DFT results

At the TPSS level, TiIr2In (I4/mmm) shows an electronic DOS in a window of about ±0.4 eV centered on the Fermi energy of 0.312 states/eV per atom.
According to HSE06+D3, a sheet of CuC4NH3I (P-1) (2 layers) has a valence band maximum below the vacuum level of 5.10 eV.
At the PET-OMat-S (machine-learned potential) level, the (100) surface of PrCrO4 (I4_1/amd) (7.2 Å thick film) shows a surface energy σ of 0.40 J m-2.
According to DFT (r2SCAN), the (101) surface of Nb4ZnSi (P4/mcc) (5.9 Å thick film) has an E_vac − E_F of 4.01 eV.
According to rMS-RPBEl, Pb substituting for Mg in Mg4IrCu (I422) (1 in 32) (remark: doubtful: it includes the strain energy of another functional's geometry) has an energy of substitution of 0.41 eV.
According to TM, an atomically thin sheet of CdPSe2S (C2/m) (2L) has a valence band maximum below the vacuum level of 5.81 eV.
According to PBEsol+DMFT, the (010) surface of Ti4CoAl3 (Cm) (4.5 Å thick film) has a largest lasting magnetic moment of any d shell in the paramagnetic regime of 1.178 Bohr magnetons, a largest instantaneous d-shell moment m_inst of 1.957 Bohr magnetons and a mass enhancement m*/m of 1.772.
At the DD-PBE0 level, neutral Ga_{Sc} in Sc2In3GaN6 (C2/m) (36-atom simulation cell) (remark: doubtful: the cells may differ in a second way, such as a distortion that only some of them made, so their differences needn't come from the stated change) shows a calculated largest gap near E_F of 1.296 eV and a calculated E_gap (HOMO-LUMO) of 1.296 eV.
According to r²SCAN+D3(BJ)+SOC, an atomically thin sheet of CdClI (P2_1/m) (2L) has a valence band maximum below the vacuum level of 6.52 eV.
At the PET-MAD-S 1.6 (machine-learned potential) level, Zr3S (Cmcm) (remark: without LO-TO splitting) shows a highest phonon wavenumber at q = 0 (without LO–TO splitting) of 290 cm^-1.
At the r²SCAN+rVV10 level, Ca2Au4SO7 (C2) (far pair) shows a pair interaction energy E_int (negative values indicate attraction) of 0.090 eV.
At the DFT (r2SCAN) level, neutral Mn_{Zn} (next to 8 Rh and 6 Zn) in MnRh3Zn4 (P4/mmm) (32-atom simulation cell) shows a mean outward NN displacement Δr around the defect of 0.006 angstrom and a largest host-atom relaxation distance of 0.035 angstrom.
At the DFT (PBEsol) level, Ag_{Ti} (13-fold site) in ZrTi4Ir (C2/m) (1 in every 24 substituted) shows an electronic DOS in a window of about ±0.4 eV centered on the Fermi energy of 1.197 states/eV per atom.
At the DFT (r2SCAN) level, the (001) surface of Sr2VN3 (C2/c) (6.1 Å film) shows a surface energy σ of 1.05 J m-2.
According to r²SCAN+SOC, Na_{Zr} (7-fold site) in Zr5InPb3 (P6_3/mcm) (1 in every 20 substituted) has an electronic DOS in a window of about ±0.4 eV centered on the Fermi energy of 0.673 states/eV per atom.
At the DFT (r2SCAN) level, LaYSi2O7 (C2) shows a calculated electronic band gap of 5.33 eV.
According to r²SCAN+rVV10, the (10-11) surface of BaFe2H6 (P6/mmm) (12.3 Å thick film) has an E_vac − E_F of 3.56 eV.
At the DFT (PBEsol) level, neutral Cu_{In} (next to 12 Cu and 4 In) in HfCu8In3 (P1) (pure-element reservoirs, 36-atom supercell) shows an energy of formation of 0.22 eV.
According to hybrid DFT (HSE06), Ba_{Ca} (site 2 of 2) in two-layer pseudowollastonite (CaSiO3) (1 in every 6 substituted) has an energy of substitution of 0.48 eV.
According to DFT-LDA, the (010) surface of Cs2Se (Fdd2) (19.2 Å thick film) has a calculated electronic band gap of 1.59 eV.
According to mBEEF, As_{S} (next to 3 Cd and 3 Pb) in Pb3CdS2Se2 (R3m) (1 in every 8 substituted) (remark: doubtful: the moment doesn't fit the electron count, so bands are partly filled on this k-mesh) has a net spin magnetization integrated over the cell of 0.855 Bohr magnetons and a maximum local spin moment of 0.165 Bohr magnetons.
At the DFT (r2SCAN) level, In_{Ga} in V4GaC2 (Cmcm) (1 in every 6 substituted) shows a lattice parameter a of 3.048 angstrom, a length of lattice vector b of 9.984 angstrom, a c lattice constant of 10.44 angstrom, a mean dopant-site bond length (CN = 6) of 2.619 angstrom and a lattice volume change on a per-atom basis of 1.434 %.
According to DFT (r2SCAN), the (11-20) surface of ScZrP2 (R-3m) (3.7 Å film) has a surface energy σ of 1.48 J m-2.
At the DFT (PBEsol) level, Ru_{In} in wurtzite InAs (12.5% Ru-doped) shows a calculated E_gap (HOMO-LUMO) of 0.000 eV.
At the DFT (r2SCAN) level, neutral V_{Hf} (site 2 of 2) in Hf2InN (R3m) (28-atom simulation cell) shows an electronic DOS in a window of about ±0.4 eV centered on the Fermi energy of 0.341 states/eV per atom.
According to hybrid DFT (HSE06), Zr2Ni2InSb (I-42d) has a ΔH_f of -0.76 eV per atom.
At the DFT-LDA level, the (110) surface of HfNiGe (F-43m) (12.3 Å thick film) shows a conduction band minimum below the vacuum level of 4.31 eV.
According to DFT (PBEsol), the (100) surface of Np2Pd2In (P4/mbm) (3.8 Å thick film) (remark: not the ground state) has a total magnetic moment per atom of 1.80 μB/atom.
According to WC, B2Al3N5 (Imm2) (remark: doubtful) has a directionally averaged hole effective mass (harmonic mean) of 0.809 m_0.
At the DFT (r2SCAN) level, AgHg2InS4 (Cm) shows a ΔH_f of -0.39 eV per atom.
According to MEAM (force field), VCo3 (P6_3/mmc) has an average volume per atom of 11.2 Å^3/atom. When VCo3 (P6/mmm) is measured, the volume is 11.21 Å³/atom (diffraction).
At the r²SCAN+D3(BJ) level, La substituting for Sr in SrPt2Zn3 (P6/mmm) (1 in 6) shows an electronic DOS in a window of about ±0.4 eV centered on the Fermi energy of 0.364 states/eV per atom.